Simulation summary

Within r²SCAN, the point defect Br<sub>Te</sub> in La<sub>3</sub>Te<sub>2</sub>S (P-3m1) (1/8 substitution) is found to have a unit-cell parameter a of 4.366 angstrom, a lattice constant c of 11.19 angstrom, a mean dopant-site bond length (CN = 6) of 3.234 angstrom and a change in average atomic volume of -1.168 %.
Ti substituting for Co in hcp Co (P63/mmc) (6.25% Ti) was studied in PBEsol (remark: doubtful), where its unit-cell parameter a equals 2.470 angstrom, its lattice constant c equals 3.998 angstrom, its mean dopant-site bond length (CN = 12) equals 2.503 angstrom and its change in average atomic volume equals 1.884 %.
Within r²SCAN, ScFe<sub>8</sub>Al<sub>3</sub> (P3m1) is found to have a unit-cell parameter a of 4.857 angstrom and a lattice constant c of 7.848 angstrom.
Cs2PdI2Br4 (I4/mmm, #139) was studied in r²SCAN, where its unit-cell parameter a equals 8.573 angstrom and its lattice constant c equals 9.029 angstrom. In the lab, Cs2PdI2Br4 (I4/mmm) shows a = 8.49, c = 9.085 Å (diffraction).
Within r²SCAN, CaAuAl2 (Cmcm) is found to have a unit-cell parameter a of 4.335 angstrom, a cell parameter along the b axis of 10.47 angstrom, a lattice constant c of 7.076 angstrom, a density ρ of 6.016 g/cc, a nearest-neighbor distance averaged over all atoms of 2.716 angstrom and a separation of the closest pair of atoms of 2.632 angstrom.
Within r²SCAN, the point defect Te<sub>Sb</sub> (site 3 of 4) in ordered Ga<sub>0.2</sub>Al<sub>0.8</sub>As<sub>0.2</sub>Sb<sub>0.8</sub> (R3m) (1/28 substitution) is found to have a unit-cell parameter a of 4.311 angstrom, a lattice constant c of 52.62 angstrom, a mean dopant-site bond length (CN = 4) of 2.753 angstrom and a change in average atomic volume of 0.330 %.
Within r²SCAN+rVV10, PdSiS<sub>3</sub> (C2/m) is found to have a unit-cell parameter a of 14.01 angstrom, a cell parameter along the b axis of 3.403 angstrom and a lattice constant c of 9.093 angstrom.
The point defect Cl<sub>S</sub> in CdZn<sub>2</sub>STe<sub>2</sub> (P3m1) (1/9 substitution) was studied in r²SCAN, where its unit-cell parameter a equals 4.297 angstrom, its lattice constant c equals 10.43 angstrom, its mean dopant-site bond length (CN = 4) equals 2.746 angstrom and its change in average atomic volume equals 1.185 %.
Within r²SCAN, the point defect Cu<sub>Ni</sub> (site 1 of 2) in Ni<sub>4</sub>ZnO<sub>8</sub> (R-3m) (1/8 substitution) (remark: not the ground state; doubtful) is found to have a unit-cell parameter a of 5.652 angstrom, a lattice constant c of 14.75 angstrom, a mean dopant-site bond length (CN = 6) of 2.016 angstrom and a change in average atomic volume of 0.014 %.
Within r²SCAN, WPt<sub>3</sub> (Pmmn) is found to have a unit-cell parameter a of 4.575 angstrom, a cell parameter along the b axis of 5.488 angstrom, a lattice constant c of 4.850 angstrom, a density ρ of 20.98 g/cc, a nearest-neighbor distance averaged over all atoms of 2.718 angstrom and a separation of the closest pair of atoms of 2.715 angstrom.
Within r²SCAN, the point defect Mg<sub>Ti</sub> (site 2 of 2) in Ta<sub>5</sub>Ti<sub>3</sub>C<sub>8</sub> (C222) (1/6 substitution) is found to have a unit-cell parameter a of 6.254 angstrom, a cell parameter along the b axis of 8.853 angstrom, a lattice constant c of 6.254 angstrom, a mean dopant-site bond length (CN = 6) of 2.245 angstrom and a change in average atomic volume of 0.532 %.
The point defect Sn<sub>Pb</sub> (site 1 of 3) in SrPb<sub>3</sub>Ti<sub>4</sub>O<sub>12</sub> (Amm2) (1/6 substitution) was studied in r²SCAN, where its unit-cell parameter a equals 7.671 angstrom, its cell parameter along the b axis equals 7.651 angstrom, its lattice constant c equals 8.970 angstrom, its mean dopant-site bond length (CN = 4) equals 2.271 angstrom and its change in average atomic volume equals 2.185 %.
Ti<sub>2</sub>FeCoSb<sub>2</sub> (R3m) was studied in r²SCAN (remark: doubtful), where its unit-cell parameter a equals 4.172 angstrom and its lattice constant c equals 20.61 angstrom.
Within r²SCAN, Hf<sub>2</sub>Au<sub>2</sub>In (P4<sub>2</sub>/mnm) is found to have a unit-cell parameter a of 7.547 angstrom, a lattice constant c of 6.981 angstrom, a density ρ of 14.46 g/cc, a nearest-neighbor distance averaged over all atoms of 2.810 angstrom and a separation of the closest pair of atoms of 2.760 angstrom.
Within r²SCAN, Y<sub>3</sub>Sc<sub>2</sub>Sb<sub>3</sub> (P6<sub>3</sub>/mcm) is found to have a unit-cell parameter a of 8.778 angstrom and a lattice constant c of 6.133 angstrom.
Within r²SCAN, Ta<sub>3</sub>Mo<sub>2</sub> (R-3m) is found to have a unit-cell parameter a of 4.524 angstrom and a lattice constant c of 14.32 angstrom.